First-principles data

DFT-PBEsol predicts that Y5Te (space group P4/mmm, #123) has a cell volume per atom of 29.4 Å³ per atom.

PET-MAD-S 1.6 (machine-learned potential) gives NbFeSb (space group F-43m) (-3% biaxial strain in the (001) plane) a cell volume per atom of 16.6 Å³ per atom.

DFT (LDA) gives InGaAlP3 (space group Cmc21) a cell volume per atom of 21.4 Å³ per atom.

DFT-PBEsol gives Zn2Pb3S5 (space group C2/m, #12) a cell volume per atom of 24.2 Å³ per atom.

DFT-PBEsol predicts that HgCd4SSe4 (space group R3m, #160) has a cell volume per atom of 27.6 Å³ per atom.

DFT (LDA) gives SnZnTi2 (space group P4/mmm, #123) a cell volume per atom of 16.2 Å³ per atom.

r²SCAN+SOC gives MgHgTe2 (space group Pmn21) (at 3 GPa) a cell volume per atom of 32.2 Å³ per atom.

HISS predicts that LuLaS2 (space group P4/mmm, #123) has a cell volume per atom of 22.5 Å³ per atom.

DFT-PBEsol predicts that Hg4MgSTe4 (space group Imm2, #44) has a cell volume per atom of 32.0 Å³ per atom.

r²SCAN+rVV10 gives SnCuNi2 (space group I4/mmm, #139) ((001) plane strained biaxially by -1%) a cell volume per atom of 12.7 Å³ per atom. In the lab, unstrained SnCuNi2 (Fm-3m) shows a volume of 13.05 Å³/atom (diffraction).

DFT (r2SCAN) predicts that In5Al3N8 (space group Cm) has a cell volume per atom of 13.5 Å³ per atom.

DFT (r2SCAN) gives HgLiRbSe2 (space group I-4m2, #119) a cell volume per atom of 27.2 Å³ per atom.

DFT-PBEsol gives InZnScLu (space group I4/mmm, #139) a cell volume per atom of 20.9 Å³ per atom.

DFT-PBEsol gives NiMo2 (space group I4/mcm, #140) a cell volume per atom of 13.7 Å³ per atom.

hybrid DFT (HSE06) predicts that GaTi2P (space group R-3m, #166) has a cell volume per atom of 16.2 Å³ per atom.

DFT (r2SCAN) gives InNa3I6 (space group R-3, #148) a cell volume per atom of 38.1 Å³ per atom.

OFR2 gives KInS (space group P21/m) (+2% biaxial strain in the (001) plane) a cell volume per atom of 29.7 Å³ per atom.

DFT (LDA) gives Ni2HfSi2 (space group I4/mmm, #139) (under an applied pressure of 10 GPa) a cell volume per atom of 12.4 Å³ per atom.

EAM (force field) gives CuPd (space group R-3m, #166) a cell volume per atom of 13.5 Å³ per atom. As measured, CuPd (Pm-3m) has a volume of 13.34 Å³/atom (diffraction).

PET-OMat-S (machine-learned potential) gives NbTaZr2Ge2 (space group Immm, #71) ((001) plane strained biaxially by +3%) a cell volume per atom of 19.6 Å³ per atom.

hybrid DFT (HSE06) gives Al6MoNb (space group P4/mmm, #123) a cell volume per atom of 15.3 Å³ per atom.

DFT (r2SCAN) gives hcp Al (space group P63/mmc) (+0.8% uniaxial strain along [0001]) a cell volume per atom of 16.1 Å³ per atom. Measurements on unstrained Al (Fm-3m) find a volume of 16.41 Å³/atom (diffraction).

DFT-PBEsol predicts that V2GaN (space group R-3m) has a cell volume per atom of 11.5 Å³ per atom.

DFT-PBEsol predicts that AgYOSe (space group P4/nmm, #129) has a cell volume per atom of 17.6 Å³ per atom.